Computed values

r²SCAN predicts that Nb5Ga3 [I4/mcm] has a formation energy of -0.4 eV atom⁻¹. Experiment gives it a formation enthalpy of -0.2747 eV/atom (powder, high-temperature direct synthesis calorimetry). r²SCAN gives NaRa3SbO6 [Cmcm] a formation energy of -2.3 eV atom⁻¹. r²SCAN predicts that ZrGe2 [Cmcm] has a formation energy of -0.6 eV atom⁻¹. r²SCAN gives Hg2PCl2 [C2/m] a formation energy of -0.6 eV atom⁻¹. r²SCAN gives Rh6PbAs4 [P-6m2] a formation energy of -0.4 eV atom⁻¹. r2SCAN+D4 gives zirconium triselenide [P2_1/m] a formation energy of -1.2 eV atom⁻¹. r2SCAN+rVV10 predicts that Rb2Ac2Bi2O [I4/mmm] has a formation energy of -1.5 eV atom⁻¹. r²SCAN predicts that K2SiSe3 [C2/m] has a formation energy of -1.1 eV atom⁻¹. LDA predicts that Co2Ni3IrP3 [Amm2] has a formation energy of -0.6 eV atom⁻¹. r²SCAN predicts that BaMg4Si3 [P4/mmm] has a formation energy of -0.3 eV atom⁻¹. r²SCAN predicts that Hf5Sn2N4 [P-3m1] has a formation energy of -1.4 eV atom⁻¹. r2SCAN+rVV10 gives Bi2ZnTiO6 [I4mm] a formation energy of -2.0 eV atom⁻¹.